Calculated properties

## VSn in P6/mmm
r2SCAN meta-GGA results
remark: metallic, and in good metals electrons carry most of the heat
ratio of bulk to shear moduli (K/G): 1.30
longitudinal sound velocity: 5.05 km s⁻¹
shear-wave speed cs: 3.11 km s⁻¹
average acoustic velocity: 3.43 km s⁻¹
Debye temperature θD: 374 K
minimum lattice thermal conductivity κ_min: 0.84 W/m·K

## RuBr3 (ruthenium bromide) in Pmmn, orthorhombic
r²SCAN+rVV10 results
ratio of bulk to shear moduli (K/G): 1.92
longitudinal sound velocity: 2.48 km s⁻¹
shear-wave speed cs: 1.37 km s⁻¹
average acoustic velocity: 1.53 km s⁻¹
Debye temperature θD: 153 K
minimum lattice thermal conductivity κ_min: 0.33 W/m·K
measured: RuBr3 (BiI3-type honeycomb, R-3): Debye temperature = 159 K (powder, calorimetric, relaxation calorimetry)

## C3H10Cl2N2O4 in P-1
r²SCAN+rVV10 results
ratio of bulk to shear moduli (K/G): 2.17
longitudinal sound velocity: 3.97 km s⁻¹
shear-wave speed cs: 2.12 km s⁻¹
average acoustic velocity: 2.37 km s⁻¹
Debye temperature θD: 335 K
minimum lattice thermal conductivity κ_min: 1.0 W/m·K

## Y6Pt13Al4 intermetallic in Im-3m, cubic
r2SCAN meta-GGA results
remark: metallic, and in good metals electrons carry most of the heat
ratio of bulk to shear moduli (K/G): 2.51
longitudinal sound velocity: 4.42 km s⁻¹
shear-wave speed cs: 2.25 km s⁻¹
average acoustic velocity: 2.53 km s⁻¹
Debye temperature θD: 284 K
minimum lattice thermal conductivity κ_min: 0.71 W/m·K

## MgAg12In3 intermetallic in P4/mmm, tetragonal
r2SCAN meta-GGA results
remark: metallic, and in good metals electrons carry most of the heat
ratio of bulk to shear moduli (K/G): 3.83
longitudinal sound velocity: 3.60 km s⁻¹
shear-wave speed cs: 1.58 km s⁻¹
average acoustic velocity: 1.79 km s⁻¹
Debye temperature θD: 203 K
minimum lattice thermal conductivity κ_min: 0.55 W/m·K

## PuMn2 in R-3m
r2SCAN meta-GGA results
remark: metallic, and in good metals electrons carry most of the heat
ratio of bulk to shear moduli (K/G): 1.23
longitudinal sound velocity: 3.42 km s⁻¹
shear-wave speed cs: 2.14 km s⁻¹
average acoustic velocity: 2.35 km s⁻¹
Debye temperature θD: 267 K
minimum lattice thermal conductivity κ_min: 0.62 W/m·K

## ScTaCo2Sb2 (scandium tantalum cobalt antimonide) in Pmn21, orthorhombic
r2SCAN meta-GGA results
ratio of bulk to shear moduli (K/G): 1.66
longitudinal sound velocity: 5.36 km s⁻¹
shear-wave speed cs: 3.10 km s⁻¹
average acoustic velocity: 3.44 km s⁻¹
Debye temperature θD: 393 K
minimum lattice thermal conductivity κ_min: 0.95 W/m·K

## AgNb3S6 (silver niobium sulfide) in P63/mcm, hexagonal
r2SCAN meta-GGA results
remark: metallic, and in good metals electrons carry most of the heat
ratio of bulk to shear moduli (K/G): 2.25
longitudinal sound velocity: 4.53 km s⁻¹
shear-wave speed cs: 2.40 km s⁻¹
average acoustic velocity: 2.68 km s⁻¹
Debye temperature θD: 294 K
minimum lattice thermal conductivity κ_min: 0.71 W/m·K

## MgAu4Zn2Ga in R-3m
r2SCAN meta-GGA results
remark: metallic, and in good metals electrons carry most of the heat
ratio of bulk to shear moduli (K/G): 7.44
longitudinal sound velocity: 3.23 km s⁻¹
shear-wave speed cs: 1.09 km s⁻¹
average acoustic velocity: 1.24 km s⁻¹
Debye temperature θD: 146 K
minimum lattice thermal conductivity κ_min: 0.47 W/m·K

## Pd5SnTe2 (palladium tin telluride) in I4/mmm, tetragonal
r²SCAN+rVV10 results
remark: metallic, and in good metals electrons carry most of the heat
ratio of bulk to shear moduli (K/G): 1.47
longitudinal sound velocity: 3.28 km s⁻¹
shear-wave speed cs: 1.96 km s⁻¹
average acoustic velocity: 2.17 km s⁻¹
Debye temperature θD: 239 K
minimum lattice thermal conductivity κ_min: 0.55 W/m·K

## Mn6Co5Ga intermetallic in Cmmm, orthorhombic
r2SCAN meta-GGA results
remark: metallic, and in good metals electrons carry most of the heat
ratio of bulk to shear moduli (K/G): 1.52
longitudinal sound velocity: 6.04 km s⁻¹
shear-wave speed cs: 3.57 km s⁻¹
average acoustic velocity: 3.96 km s⁻¹
Debye temperature θD: 511 K
minimum lattice thermal conductivity κ_min: 1.4 W/m·K

## C11H13N3O9Zn in P-1, triclinic
r²SCAN+rVV10 results
ratio of bulk to shear moduli (K/G): 2.37
longitudinal sound velocity: 4.29 km s⁻¹
shear-wave speed cs: 2.23 km s⁻¹
average acoustic velocity: 2.50 km s⁻¹
Debye temperature θD: 352 K
minimum lattice thermal conductivity κ_min: 1.1 W/m·K